r2SCAN run on low cristobalite (SiO2), uniaxially strained by +2% along [001] finished: calculated lowest direct band-gap energy E_dir = 6.306 eV [expt.: unstrained SiO2 (P42/mnm): optical gap 8.75 eV (single crystal, 290 K, optical absorption threshold)]
PBEsol run on RbCd3ZnPAs2 (space group Pmm2) finished: calculated band gap = 0.1 eV
r2SCAN run on Cd5Ag (space group P-6m2) (remark: doubtful) finished: average DOS within approximately ±0.2 eV of the Fermi level = 0.193 states/eV per atom
PBEsol run on RhPtRuAl3 (space group P4mm) (remark: without LO-TO splitting) finished: ω_max(Γ) = 400 cm⁻¹